Computed values

Q: What does PBEsol give for CuNiZn2 [#123] (remark: without LO-TO splitting)?
A: The top optical phonon is 248 cm⁻¹.

Task: estimate the LDA+U result for titanium orthosilicate [#65] (at 5 GPa).
Answer: calculated band gap 1.40 eV

Task: estimate the MACE-MPA-0 (machine-learned potential) result for D022 vanadium trialuminide (+0.8% uniaxial strain along [100]) (remark: without LO-TO splitting).
Answer: top optical phonon 328 cm⁻¹

Task: estimate the PET-OMat-S (machine-learned potential) result for MgCu2In [#123].
Answer: elastic constant C44 46.96 GPa, Poisson's ratio (Hill average) 0.319, longitudinal speed of sound in a polycrystal 4.183 km/s, transverse speed of sound in a polycrystal 2.158 km/s and elastic Debye temperature 284.3 K

Task: estimate the EAM (force field) result for WFe2Ni [#123] (remark: doubtful: it relaxed to a cell whose proportions differ from the given one's by over 8%).
Answer: volume 12.0 Å³ per atom

Q: What does PBEsol give for WTiRh6 [P-6m2]?
A: The lowest optical phonon at the zone centre (negative if imaginary) is 120.4 cm⁻¹, the resistivity from phonons at 300 K (in the basal plane) is 13.12 μΩ cm, the resistivity from phonons at 300 K (along c) is 11.94 μΩ cm, the electron-phonon coupling constant λ is 0.289 and the electrons' mean free path at 300 K is 9.143 nm.

Task: estimate the HSE06+D3(BJ) result for Mo3SnS7Te [#156] (+0.5% uniaxial strain along [1-100]).
Answer: volume 18.5 Å³ per atom

Task: estimate the r2SCAN result for Ca2Ti3O8 [#12] (at 15 GPa).
Answer: static permittivity 24.0

Q: What does PBEsol give for CaLaPt4 [#216]?
A: The lowest optical phonon at the zone centre (negative if imaginary) is 62.27 cm⁻¹, the electron-phonon coupling constant λ is 0.521 and the electrons' mean free path at 300 K is 3.865 nm.

Q: What does PBEsol give for tricopper germanide [#221] (remark: without LO-TO splitting)?
A: The top optical phonon is 223 cm⁻¹.

Task: estimate the r2SCAN result for Zn2Al7 [#162] (remark: doubtful).
Answer: resistivity from phonons at 300 K (in the basal plane) 3.613 μΩ cm and electron-phonon coupling constant λ 0.446

Q: What does MS-B86bl give for YSc2Al6 [#191]?
A: The density of states within about 0.2 eV of the Fermi level is 0.394 states/eV per atom.

Task: estimate the HSE06 result for MgZrP2 [#166] (remark: doubtful: it includes the strain energy of another functional's geometry).
Answer: energy of formation -1.04 eV per atom

Q: What does MACE-MPA-0 (machine-learned potential) give for Zn9Li [#123] (remark: doubtful: the cell is unstable against strain in DFT)?
A: The bulk modulus is 55 GPa.

Task: estimate the HSE06+D3(BJ) result for β-hafnium nitride bromide.
Answer: volume 17.7 Å³ per atom
As measured, HfNBr (Pmmn) has a volume of 21.12 Å³/atom (diffraction).

Task: estimate the PBEsol result for VMo2NbC4 [Cmmm].
Answer: density of states within about 0.2 eV of the Fermi level 0.506 states/eV per atom, shear modulus (Hill average) 203.5 GPa, Young's modulus (Hill average) 509.1 GPa, Poisson's ratio (Hill average) 0.251, longitudinal speed of sound in a polycrystal 8.770 km/s and transverse speed of sound in a polycrystal 5.060 km/s

Task: estimate the PBEsol0+SOC result for BaCdO2 [#152].
Answer: calculated band gap 3.72 eV

Task: estimate the AK13 result for Na2Ca2SbBi [#99] (remark: doubtful).
Answer: hole mass (harmonic mean over directions) 1.814 m_e

Task: estimate the LDA result for MgCd2Zn3O6 [#146].
Answer: volume 12.8 Å³ per atom

Task: estimate the SevenNet-0 (machine-learned potential) result for Zr7Cr [#65] (on the lattice of Ta7Cr).
Answer: lowest optical phonon at the zone centre (negative if imaginary) 63.47 cm⁻¹

Q: What does PET-OMAD-S (machine-learned potential) give for α-PbO2-type calcium dichloride?
A: The energy of formation is -2.45 eV per atom.
Experimentally, CaCl2 (Pnnm) has a formation enthalpy of -795.8 kJ/mol.

Task: estimate the PBEsol result for Al2B3N5 [I-4m2] (+2% biaxial strain in the (100) plane).
Answer: lowest optical phonon at the zone centre (negative if imaginary) 206.7 cm⁻¹

Q: What does HSE06 give for SrIrGe2 [#166] (remark: without LO-TO splitting)?
A: The top optical phonon is 202 cm⁻¹.

Q: What does WC give for ordered ZnSe0.5Te0.5 [#59]?
A: The density of states within about 0.2 eV of the Fermi level is 0.332 states/eV per atom.